Computed values

Task: estimate the r²SCAN+rVV10 result for Hf4NiPd7Pb4 (space group P-43m).
Answer: formation enthalpy -0.47 eV per atom

Q: What does mBEEF give for trigonal Rb₂CuMnCl₆ (space group P3̄m1) (remark: doubtful: it includes the strain energy of another functional's geometry)?
A: The formation enthalpy is -1.58 eV per atom.

Task: estimate the rSCAN result for trigonal SrYZn₂Ga₂ (space group P3̄m1) (remark: doubtful: it includes the strain energy of another functional's geometry).
Answer: formation enthalpy -0.56 eV per atom

Q: What does LDA give for GaAlP2 (space group Cm) (remark: doubtful: it includes the strain energy of another functional's geometry)?
A: The formation enthalpy is -0.52 eV per atom.

Q: What does BLYP give for orthorhombic Ga₅Al₃Bi₈ (space group Amm2) (remark: doubtful: it includes the strain energy of another functional's geometry)?
A: The formation enthalpy is -0.07 eV per atom.

Task: estimate the LDA result for trigonal SrCaO₂ (space group P3̄m1) (remark: doubtful: it includes the strain energy of another functional's geometry).
Answer: formation enthalpy -3.10 eV per atom

Q: What does PET-MAD-S 1.6 (machine-learned potential) give for monoclinic Al₅Ga₃N₄As₄ (space group Cm)?
A: The formation enthalpy is -0.29 eV per atom.

Q: What does PBEsol give for orthorhombic PdAu₄ (space group Immm)?
A: The formation enthalpy is -0.06 eV per atom.

Task: estimate the PET-MAD-S 1.6 (machine-learned potential) result for rhombohedral Ta₂Nb₂SiC₂ (space group R3m) (R3m ordering, 14% unlike pairs).
Answer: formation enthalpy -0.56 eV per atom

Task: estimate the PBEsol result for hexagonal Sr₃Ni (space group P6₃22).
Answer: formation enthalpy 0.01 eV per atom

Q: What does PBEsol give for tetragonal CaIn₂Bi (space group P4/mmm)?
A: The formation enthalpy is -0.42 eV per atom.

Q: What does PET-OMat-S (machine-learned potential) give for tetragonal Ce₂Pd₄CuGa₃ (space group P4̄m2)?
A: The formation enthalpy is -0.67 eV per atom.

Q: What does PBEsol give for cubic PbIn₂O₄ (space group Fd3̄m)?
A: The formation enthalpy is -1.49 eV per atom.

Q: What does rev-vdW-DF2 give for trigonal Nb₂VSe₄Te₂ (space group P3m1)?
A: The formation enthalpy is -0.66 eV per atom.

Task: estimate the MACE-MPA-0 (machine-learned potential) result for trigonal PbCdSe₂ (space group P3m1).
Answer: formation enthalpy -0.50 eV per atom

Task: estimate the HSE06 result for monoclinic Cu₆Sn₅ (space group C2/c) (remark: doubtful: it includes the strain energy of another functional's geometry).
Answer: formation enthalpy -0.01 eV per atom
Measurements on it find a formation enthalpy of -77.4 kJ/mol (η', 298 K).

Q: What does MACE-MPA-0 (machine-learned potential) give for cubic MgNi₂ (space group Fd3̄m)?
A: The formation enthalpy is -0.21 eV per atom.
Experimentally, MgNi2 (P63/mmc) has a formation enthalpy of -55.3 kJ/mol, or -0.191 eV per atom (by calorimetry).

Q: What does PET-MAD-S 1.6 (machine-learned potential) give for tetragonal Sc₂AuTl (space group P4/mmm)?
A: The formation enthalpy is -0.61 eV per atom.

Q: What does MS-B86bl give for monoclinic Sr₂Mg₂ZnAu₃In₄ (space group Cm) (remark: doubtful: it includes the strain energy of another functional's geometry)?
A: The formation enthalpy is -0.51 eV per atom.

Task: estimate the r2SCAN result for hexagonal BaAg₂Sn₃ (space group P6/mmm).
Answer: formation enthalpy -0.28 eV per atom

Task: estimate the PET-OMat-S (machine-learned potential) result for cubic perovskite cesium manganese trichloride.
Answer: formation enthalpy -1.65 eV per atom
Experiment gives CsMnCl3 (CsMnCl3-I, rhombohedral, R-3m) a formation enthalpy of -228.8 kcal/mol, or -1.984 eV/atom (298 K, solution calorimetry).

Task: estimate the r2SCAN result for trigonal PbMg₇S₆Se₂ (space group P3m1).
Answer: formation enthalpy -1.44 eV per atom

Q: What does r2SCAN give for orthorhombic TiVNiSi₃ (space group Amm2)?
A: The formation enthalpy is -0.42 eV per atom.

Q: What does HSE06 give for tetragonal Ir₃CuAl₄ (space group I4/mmm) (I4/mmm ordering, 50% unlike pairs) (remark: doubtful: it includes the strain energy of another functional's geometry)?
A: The formation enthalpy is -0.93 eV per atom.

Task: estimate the PBEsol result for La2Sc4Bi2S (space group Cm).
Answer: formation enthalpy -0.79 eV per atom

Task: estimate the SevenNet-l3i5+D3(BJ) (machine-learned potential) result for monoclinic Zn₄HfGeO₈ (space group C2/m).
Answer: formation enthalpy -1.92 eV per atom

Q: What does PET-MAD-S 1.6 (machine-learned potential) give for orthorhombic Cs₂TiF₂Br₂Cl₂ (space group Fmmm)?
A: The formation enthalpy is -2.53 eV per atom.

Task: estimate the PET-OMat-S (machine-learned potential) result for rhombohedral PtPdSi₄ (space group R3̄m).
Answer: formation enthalpy -0.31 eV per atom

Task: estimate the optB88-vdW result for tetragonal CsNa₂NbO₄ (space group I4̄2m).
Answer: formation enthalpy -2.50 eV per atom

Task: estimate the r2SCAN result for cubic lutetium pyrosilicate (Lu₂Si₂O₇) (space group Fd3̄m).
Answer: formation enthalpy -3.40 eV per atom

Task: estimate the HSE06 result for LiAlTiSe4 (space group I-4).
Answer: formation enthalpy -1.12 eV per atom

Q: What does HSE06 give for orthorhombic Sc₂TaCo (space group Imm2)?
A: The formation enthalpy is 0.07 eV per atom.